Simulation summary

Formula & Symmetry & Functional & Result & measured \\
\hline
Li$_{4}$Ti$_{5}$O$_{12}$ & C2/c & HSE06 & calculated E$_{g}$ (direct) 4.51 eV; ρ 3.52 g/cm3; decomposition energy (negative if stable) 0 meV per atom & Li4Ti5O12 (alloy, Fd-3m): band gap 3.14 eV (film, 295 K, spectroscopic ellipsometry); Li4Ti5O12 (spinel, Fd-3m): density 3.5 g/cm³ \\
ordered RuTe$_{0.25}$Se$_{1.75}$ & Pm & HSE06 & calculated E$_{g}$ (direct) 1.72 eV; calculated band gap with SOC 1.26 eV & - \\